Computed values

We ran PBE+D3(BJ) on orthorhombic ordered In0.5Al0.5As0.5P0.5 (Pmm2) and found that its bulk modulus K is 69 GPa.
We ran CHGNet 0.3.0 (machine-learned potential) on willemite-II Si3N4 (I-43d) and found that its cell volume per atom is 9.8 Å³/atom. In the lab, Si3N4 (P63/m) shows a volume of 10.39 Å³/atom (200 K, diffraction).
When orthorhombic ordered PbZr0.5Ti0.5O3 (Amm2) is calculated with GW (G0W0 from PBE), the calculated E_g is 2.82 eV.
We ran GGA-PBEsol on cubic Cr4C3N (Pm-3m) (remark: not the ground state) and found that its elastic modulus C44 is 95.00 GPa and its maximum local spin moment is 1.471 μ_B.
We ran PET-OMAD-S (machine-learned potential) on rhombohedral CdPbTe2 (R-3m) (+0.5% (11-20) biaxial strain) and found that its cell volume per atom is 30.1 Å³/atom.
We ran GGA-PBE on hcp Au (remark: doubtful) and found that its electronic density of states near the Fermi level (within about 0.2 eV) is 0.314 states/eV per atom, its avg. Fermi velocity v_F is 12.45 10⁵ m/s and its structural energy difference ΔE relative to the fcc phase is 13.64 meV/atom.
We ran PET-OMat-S (machine-learned potential) on monoclinic PdPtGeSi (P21/m) (-0.5% (001) biaxial strain) and found that its cell volume per atom is 16.0 Å³/atom.
We ran r²SCAN on an isolated sheet of GaTeCl and found that its calculated direct band gap is 2.891 eV.
When trigonal AlGa2As3 (P3m1) is calculated with GW (G0W0 from LDA), the calculated E_g is 1.40 eV.
We ran PBE+D3(BJ) on trigonal In2S2Se (P-3m1) and found that its crystal density is 4.610 g/cc, its average nearest-neighbor distance is 2.493 Å, its a is 3.959 Å, its lattice parameter c is 9.891 Å and its ⟨d⟩ from the In site to its 4 NNs is 2.516 Å.
We ran GGA-PBE on orthorhombic ordered WGe0.5Si1.5 (Amm2) (uniaxially strained by -2% along [100]) and found that its strain energy is 7.902 meV/atom and its σ_uniaxial (tensile > 0) is -8.954 GPa.
When tetragonal SnRuSr2O6 (I4/m) is calculated with HSEsol, the maximum local spin moment is 1.190 μ_B.
We ran GGA-PBEsol on tetragonal TlCr2 (I4/mmm) (+1.5% (001) biaxial strain) and found that its cell volume per atom is 14.8 Å³/atom.
We ran rev-vdW-DF2 on NbGeCSi (P3m1) and found that its electronic density of states near the Fermi level (within about 0.2 eV) is 0.345 states/eV per atom and its avg. Fermi velocity v_F is 5.879 10⁵ m/s.
We ran GGA-PBE on Y2O3 (P21/m) and found that its shortest Y nearest-neighbor distance is 2.203 Å.
We ran AM05 on monoclinic ordered TiSi0.5Ge0.5 (C2/m) (+1.8% shear deformation between [001] and [010]) and found that its electronic density of states near the Fermi level (within about 0.2 eV) is 0.584 states/eV per atom, its avg. Fermi velocity v_F is 3.749 10⁵ m/s, its strain energy is 0.713 meV/atom and its shearing stress is 0.892 GPa.
When cubic CsNaGeF6 (F-43m) is calculated with GGA-PBEsol, the crystal density is 3.726 g/cc, the average nearest-neighbor distance is 2.023 Å, the a is 8.484 Å and the ⟨d⟩ from the Cs site to its 12 NNs is 3.014 Å.
When orthorhombic Al2CdO4 (Imma) is calculated with r²SCAN (remark: doubtful: it includes the strain energy of another functional's geometry), the total-energy difference E − E_Cmcm is 109.2 meV/atom.
When tetragonal SnPbBa2O6 (P4/mmm) is calculated with GGA-PBE (remark: doubtful: it includes the strain energy of another functional's geometry), the formation energy is -1.81 eV atom⁻¹.
When cubic Ca2SbPSe6 (Fm-3m) is calculated with SevenNet-0 (machine-learned potential), the cell volume per atom is 27.0 Å³/atom.
We ran SCAN on monoclinic AlAgSSe (Cc) (+1.5% (010) biaxial strain) and found that its conduction-band effective mass is 0.19 m_e.
We ran SevenNet-l3i5 (machine-learned potential) on orthorhombic CrNa2O2 (Immm) and found that its bulk modulus K is 54 GPa.
We ran GGA-PBE on Te (C2/m) and found that its electronic density of states near the Fermi level (within about 0.4 eV) is 0.550 states/eV per atom.
We ran PW91 on cubic ordered Mg0.5Zn0.5In2O4 (F-43m) (remark: doubtful) and found that its m_h* (harmonic average over directions) is 1.706 m_e.
When tetragonal ordered Cd0.5Zn0.5S (P-4m2) (-4.5% (001) biaxial strain) is calculated with PET-MAD-S 1.6 (machine-learned potential), the cell volume per atom is 21.5 Å³/atom.
When CdSeO3 (Pnma) (+3.38% shear strain between [010] and [100]) is calculated with MACE-MPA-0 (machine-learned potential), the strain energy is 0.760 meV/atom and the shearing stress is 0.507 GPa.
We ran PET-MAD-S 1.6 (machine-learned potential) on monoclinic ordered Al1.5Ga0.5O3 (Cm) (-1.5% (010) biaxial strain) (remark: without LO-TO splitting) and found that its highest optical phonon frequency at Γ is 843 cm^-1.
We ran r²SCAN on ScFe5 (P6/mmm) (at 6 GPa) and found that its electronic density of states near the Fermi level (within about 0.2 eV) is 0.669 states/eV per atom, its near-E_F spin polarization is -50.32 % and its maximum local spin moment is 2.533 μ_B.
We ran GGA-PBEsol on zinc-blende ZnS (F-43m) (remark: without LO-TO splitting) and found that its highest optical phonon frequency at Γ is 281 cm^-1. Measurements on it find a highest zone-centre phonon of 278 cm⁻¹ (at 16 K, by Raman scattering).
We ran SevenNet-0 (machine-learned potential) on cubic Co7Nb4Ge6 (Im-3m) (remark: without LO-TO splitting) and found that its highest optical phonon frequency at Γ is 267 cm^-1.
We ran PBE+D4 on cubic Bi3Sr4 (I-43d) (+2.4% shear deformation between [110] and [001]) (remark: doubtful) and found that its electronic density of states near the Fermi level (within about 0.4 eV) is 0.548 states/eV per atom.
When an isolated sheet of ordered AlSe0.5S0.5 is calculated with HSE, the electron affinity is 3.77 eV.